Computed values

We ran LAK on Sc2Cu2Sn (space group No. 127) (remark: doubtful) and found that its density of states within about 0.2 eV of the Fermi level is 0.395 states/eV per atom.
When ordered Zr0.5Ti0.5TaN2 (space group No. 25) (+2% biaxial strain in the (001) plane) is calculated with r2SCAN meta-GGA, the density of states within about 0.2 eV of the Fermi level is 0.349 states/eV per atom, the energy relative to the unstrained cell is 16.90 meV/atom and the mean in-plane stress, positive in tension is 12.41 GPa.
We ran HSE06 hybrid DFT on Pd4Ag5 (space group No. 71) (on the lattice of Pd4Cu5) and found that its density of states within about 0.2 eV of the Fermi level is 0.203 states/eV per atom.
We ran HSE06 hybrid DFT on VCrP (space group P-62m) and found that its density of states within about 0.2 eV of the Fermi level is 0.481 states/eV per atom.
Measurements on unstrained MnAl (τ, P4/mmm) find an ordered moment of 1.94 μB (for Mn). We ran HSE06 hybrid DFT on MnAl (space group No. 221) (-1.5% uniaxial strain along [111]) and found that its density of states within about 0.2 eV of the Fermi level is 0.317 states/eV per atom, its spin polarisation near the Fermi level is -34.05 % and its largest spin moment on one atom is 3.439 μB.
We ran DFT (PBEsol) on body-centered cubic Al (at 5 GPa) and found that its density of states within about 0.2 eV of the Fermi level is 0.404 states/eV per atom and its mean Fermi velocity is 16.03 10⁵ m/s.
We ran WC on Ti4ZrSiN2 (space group No. 187) and found that its density of states within about 0.2 eV of the Fermi level is 0.703 states/eV per atom.
We ran DFT-LDA on GeSi7C2 (space group Imm2) and found that its density of states within about 0.2 eV of the Fermi level is 0.093 states/eV per atom.
When AgSnSb (space group No. 156) (+0.5% biaxial strain in the (0001) plane) is calculated with vdW-DF2, the density of states within about 0.2 eV of the Fermi level is 0.541 states/eV per atom, the mean Fermi velocity is 6.844 10⁵ m/s, the energy relative to the unstrained cell is 0.037 meV/atom and the mean in-plane stress, positive in tension is 0.133 GPa.
When Rh2CoPb (space group I4/mmm) is calculated with HSE06 hybrid DFT, the density of states within about 0.2 eV of the Fermi level is 0.297 states/eV per atom, the spin polarisation near the Fermi level is -0.25 % and the largest spin moment on one atom is 2.345 μB.
When Mg4Pd3Cd (space group No. 166) is calculated with rMS-RPBEl, the density of states within about 0.2 eV of the Fermi level is 0.357 states/eV per atom.
We ran DFT (PBEsol) on CuAgPtNiAl4 (space group No. 47) and found that its density of states within about 0.2 eV of the Fermi level is 0.222 states/eV per atom, its shear modulus (Hill average) is 55.76 GPa, its Young's modulus (Hill average) is 149.5 GPa, its Poisson's ratio (Hill average) is 0.340, its longitudinal speed of sound in a polycrystal is 5.317 km/s and its transverse speed of sound in a polycrystal is 2.617 km/s.
When Co2PdSi2 (space group No. 127) is calculated with rMS-RPBEl, the density of states within about 0.2 eV of the Fermi level is 0.528 states/eV per atom.
We ran DFT-LDA on NiAg5 (space group No. 65) and found that its density of states within about 0.2 eV of the Fermi level is 0.380 states/eV per atom.
We ran r2SCAN-L on Cr3B4 (space group No. 71) (at 4 GPa) and found that its density of states within about 0.2 eV of the Fermi level is 0.643 states/eV per atom.
When Sr2NiTaO6 (space group No. 225) is calculated with SCAN, the density of states within about 0.2 eV of the Fermi level is 0.134 states/eV per atom, the spin polarisation near the Fermi level is 100 % and the largest spin moment on one atom is 1.049 μB.
We ran HSE06 hybrid DFT on MgIr2Ga2 (space group No. 127) (at 1.5 GPa) and found that its density of states within about 0.2 eV of the Fermi level is 0.194 states/eV per atom.
We ran DFT (PBEsol) on RhPdP (space group P4/nmm) and found that its density of states within about 0.2 eV of the Fermi level is 0.160 states/eV per atom, its shear modulus (Hill average) is 63.84 GPa, its Young's modulus (Hill average) is 173.1 GPa, its elastic constant C11 is 270.0 GPa, its elastic constant C12 is 161.1 GPa and its elastic constant C13 is 140.9 GPa.
We ran DFT (PBEsol) on ThCu2Sb2 (space group No. 164) (+1.5% biaxial strain in the (0001) plane) and found that its density of states within about 0.2 eV of the Fermi level is 0.180 states/eV per atom, its energy relative to the unstrained cell is 5.863 meV/atom and its mean in-plane stress, positive in tension is 2.724 GPa.
When HfRh5 (space group No. 65) is calculated with MS-PBEl, the density of states within about 0.2 eV of the Fermi level is 1.041 states/eV per atom.
When mitrofanovite Pt3Te4 (space group No. 166) (at 2 GPa) is calculated with r2SCAN meta-GGA, the density of states within about 0.2 eV of the Fermi level is 0.304 states/eV per atom.
We ran rMS-RPBEl on FeB-type TiSi (space group Pnma) (+4.5% shear strain between [010] and [001]) and found that its density of states within about 0.2 eV of the Fermi level is 0.297 states/eV per atom, its energy relative to the unstrained cell is 8.985 meV/atom and its shear stress is 4.264 GPa.
We ran DFT-LDA on Li2PbSn (space group F-43m) and found that its density of states within about 0.2 eV of the Fermi level is 0.358 states/eV per atom and its mean Fermi velocity is 6.228 10⁵ m/s.
Experimentally, CoPt (P4/mmm) has an ordered moment of 1.7 μB (for Co, on a powder). We ran SCAN on CoPt (space group No. 166) (at 9 GPa) and found that its density of states within about 0.2 eV of the Fermi level is 0.806 states/eV per atom, its mean Fermi velocity is 4.669 10⁵ m/s, its spin polarisation near the Fermi level is -60.92 % and its largest spin moment on one atom is 2.008 μB.